TiFeO3 (R3c): calculated and measured properties

### Lattice constant c
| source | value | notes |
|---|---|---|
| DFT (PBEsol) | 13.79 Å | calculated |
| DFT (PBE) | 13.81 Å | calculated |
| DFT (r2SCAN) | 13.69 Å | calculated |
| lab | 13.747 Å | LiNbO3-type, hexagonal setting, synchrotron powder XRD |

### Density
| source | value | notes |
|---|---|---|
| DFT (PBE) | 4.812 g/cm³ | calculated |
| hybrid DFT (HSE06) | 4.84 g/cm³ | calculated |
| DFT (PBEsol) | 4.985 g/cm³ | calculated |
| r²SCAN+rVV10 | 4.93 g/cm³ | calculated |
| DFT (r2SCAN) | 4.892 g/cm³ | calculated |
| lab | 4.9 g/cm³ | wangdaodeite (LiNbO3 type) |

### Lattice constant a
| source | value | notes |
|---|---|---|
| DFT (PBE) | 5.115 Å | calculated |
| DFT (r2SCAN) | 5.105 Å | calculated |
| DFT (PBEsol) | 5.037 Å | calculated |
| lab | 5.124 Å | LiNbO3-type, hexagonal setting, synchrotron powder XRD |